Simulation summary

| Compound | Symmetry | Case | Functional | Remark | Result | lab value |
|---|---|---|---|---|---|---|
| Pd3Ni5Si8 | #6 | - | DFT-PBE | - | minimum first-shell coordination distance d_min of Si 2.276 angstrom; maximum distance from Si to its first-shell neighbors 2.709 angstrom | - |
| CaSnO2S | P4/mmm | at 3 GPa | DFT-PBE | doubtful | density of states N(E) averaged over approximately E_F ± 0.2 eV 0.024 states/eV per atom | - |
| alpha-CsSb | - | - | PET-OMat-S (machine-learned potential) | - | V/N 49.9 A^3/atom | volume 46.16 Å³/atom (diffraction) |
| HCrO2 | Cmcm | - | DFT-r2SCAN | - | total magnetic moment per atom 0.75 μB per atom | - |